First-principles data

compound & symmetry & system & method & remark & result & experimental value \\
\hline
rhombohedral BiSb$_3$SeTe$_5$ & R3m, no. 160 & +1.5% axial strain in the [1$\bar{1}$00] direction & PBE+D3(BJ) & doubtful: the gap is so narrow that the bands may be crossed or inverted & calculated minimum direct band gap 0.101 eV & - \\
In2GaN3 & Pm & -2.4% uniaxial strain along [010] & GFN1-xTB (tight binding) & - & V/N 15 Å³/atom & - \\
tetragonal RbMnSb & P4/nmm, no. 129 & lattice fixed to that of CsMnSb & HSE06 & - & calculated minimum direct band gap 1.462 eV; largest atomic spin magnetic moment 4.305 μ_B & unstrained RbMnSb (P4/nmm): ordered moment 4.22 μB (powder, for Mn, 9.9 K, neutron diffraction) \\
beta-GaAlO$_3$ & - & -3% axial strain in the [010] direction & PBE & - & m$_e$* 0.31 m_0 & - \\
tetragonal Au$_2$BrCl & I4$_1$md, no. 109 & - & PBE+D3(BJ) & - & cell parameter a 6.925 Å; length of lattice vector c 8.784 Å; theoretical density 8.031 g/cm3; average nearest-neighbor distance 2.349 Å & - \\
hexagonal MgZr & P$\bar{6}$m2, no. 187 & - & PBE & doubtful & mean Fermi velocity ⟨v$_F$⟩ 3.598 10⁵ m/s & - \\
Sn4PbGe3 & Pm & +0.75% shear strain between [010] and [001] & PBE & - & density of states within about 0.2 eV of the Fermi energy 0.105 states/eV per atom & - \\
GeBi2Sb2S7 & P3m1 & - & LDA & doubtful: it includes the strain energy of another functional's geometry & E$_f$ -0.4 eV atom⁻¹ & - \\
monoclinic KLiMn$_3$O$_6$ & C2, no. 5 & pressurized to 12 GPa & PBEsol & - & magnetization M 0.3 μ_B/atom & - \\
hexagonal CaCu$_5$ & P6/mmm, no. 191 & +1% equibiaxial strain in (11$\bar{2}$0), other strain components zero & PBEsol & - & average nearest-neighbor distance 2.549 Å; d$_{min}$(Cu–first shell) 2.477 Å; first-shell Cu bond distance (max.) 2.524 Å & - \\
orthorhombic Nb$_3$VO$_8$ & Cmmm, no. 65 & -1% axial strain in the [010] direction & PBEsol & not the ground state; doubtful: the result may have an error that comes from the set-up or the analysis & largest atomic spin magnetic moment 1.439 μ_B & - \\
Hf$_3$S$_5$Se & - & two-dimensional crystal, both in-plane lattice constants changed by -0.75% & HSE06 & - & E$_{vac}$ − E$_{CBM}$ 4.9 eV & - \\